DFT results

Calculations on Al₄Sr in I4/mmm, No. 139 with DFT-PBEsol (remark: doubtful) yield a Drude plasma energy ħω_p along the c axis of 2.625 eV and a ρλ figure of merit for c-axis transport of 45.29 10⁻¹⁶ Ω m². With DFT-PBEsol, we obtain for A7 Sb (at 1 GPa) a Drude plasma energy ħω_p along the c axis of 1.952 eV and a ρλ figure of merit for c-axis transport of 100.9 10⁻¹⁶ Ω m². With DFT-PBE, we obtain for alpha-W (-1% biaxial strain in the (001) plane) a Drude plasma energy ħω_p along the c axis of 7.753 eV, a ρ_0λ averaged over transport directions of 7.999 10⁻¹⁶ Ω m², a basal-plane resistivity scaling figure of merit (ρ_0λ) of 7.910 10⁻¹⁶ Ω m² and a ρλ figure of merit for c-axis transport of 8.185 10⁻¹⁶ Ω m². In the lab, W (Im-3m) shows a product of resistivity and mean free path of 10.1 10⁻¹⁶ Ω m² (film, by Fuchs' model, Fuchs-Sondheimer fit of resistivity against thickness). In the lab, unstrained W (Im-3m) shows a plasma energy of 6.2 eV (295 K, Drude fit). With DFT-PBEsol, we obtain for HfWCN in P3m1 (remark: doubtful) a Drude plasma energy ħω_p along the c axis of 1.378 eV and a ρλ figure of merit for c-axis transport of 113.7 10⁻¹⁶ Ω m². With DFT-PBEsol, we obtain for WC-type NNb (at 3 GPa) (remark: doubtful) a Drude plasma energy ħω_p along the c axis of 1.438 eV. When NNb (Fm-3m) is measured, the plasma energy is 9.15 eV (film, Drude-Lorentz fit to a published dielectric function). Calculations on delafossite CoO₂Pt with DFT-r2SCAN (remark: doubtful) yield a Drude plasma energy ħω_p along the c axis of 0.123 eV and a ρλ figure of merit for c-axis transport of 34040 10⁻¹⁶ Ω m². With DFT-PBEsol, we obtain for rock-salt CZr in Fm3̄m, No. 225 (+0.75% biaxial strain in the (001) plane) (remark: doubtful) a Drude plasma energy ħω_p along the c axis of 3.137 eV. With DFT-r2SCAN, we obtain for ZrB2 in P6/mmm (on the lattice of TiB2) (remark: doubtful) a Drude plasma energy ħω_p along the c axis of 4.651 eV. Calculations on rock-salt CTa in Fm3̄m, No. 225 (+1.6% biaxial strain in the (001) plane) with DFT-PBE yield a Drude plasma energy ħω_p along the c axis of 8.229 eV, a ρ_0λ averaged over transport directions of 7.027 10⁻¹⁶ Ω m², a basal-plane resistivity scaling figure of merit (ρ_0λ) of 7.048 10⁻¹⁶ Ω m² and a ρλ figure of merit for c-axis transport of 6.983 10⁻¹⁶ Ω m². Experiment gives unstrained CTa (Fm-3m) a plasma energy of 7.9 eV (fit to optical phase data). With DFT-PBEsol, we obtain for GaLi in Fd3̄m, No. 227 (-3% biaxial strain in the (001) plane, other dimensions held) a Drude plasma energy ħω_p along the c axis of 2.944 eV, a ρ_0λ averaged over transport directions of 45.39 10⁻¹⁶ Ω m², a basal-plane resistivity scaling figure of merit (ρ_0λ) of 50.03 10⁻¹⁶ Ω m², a ρλ figure of merit for c-axis transport of 38.29 10⁻¹⁶ Ω m², an E_strained − E_unstrained of 9.395 meV atom⁻¹ and a mean in-plane normal stress in the tension-positive convention of -3.891 GPa. With DFT-PBEsol, we obtain for D022 Al₃Ti (remark: doubtful) a Drude plasma energy ħω_p along the c axis of 4.037 eV. Calculations on Al₂CaGe₂ in P3̄m1, No. 164 with DFT-PBEsol (remark: doubtful) yield a Drude plasma energy ħω_p along the c axis of 1.550 eV.